Simulation summary

DFT (PBEsol) predicts that V7Ga (space group I4/mmm) has an atomic volume of 13.1 Å3/atom.

r2SCAN meta-GGA predicts that the (11-1) Na2ZrS3 surface (space group C2/m) has a γ_surf of 0.55 J m⁻².

Experiment gives InS (β, orthorhombic, Pnnm) a band gap of 2.07 eV (indirect). r2SCAN+rVV10 predicts that InS (space group I4/mcm) has a computed bandgap of 0.30 eV.

r2SCAN+rVV10 gives Sc6In2N (space group Fm-3m) (remark: the magnetic order is undecided) a highest magnetic moment on any atom of 0.16 μ_B, a μ_0M of 0.14 T, an absolute DOS spin polarization at E_F of 33 % and a magnetic energy difference ΔE = E_other − E_FM (lowest-energy other order) of 3 meV per magnetic atom.

r2SCAN+rVV10 gives the (20-21) surface of Y3GaN2 (space group P63/mmc) a γ_surf of 1.39 J m⁻².

As measured, RbLiNd2Mo4O16 (C2/c) has a volume of 14.05 Å³/atom (diffraction). r2SCAN meta-GGA gives RbLiNd2Mo4O16 (space group C2/c) an atomic volume of 14.1 Å3/atom.

r2SCAN meta-GGA predicts that MgCoSi2 (space group Cmcm) has an atomic volume of 14.6 Å3/atom.

r2SCAN meta-GGA predicts that the (001) Mg7Hg4Zn4SnS16 surface (space group I-4) has a γ_surf of 0.57 J m⁻².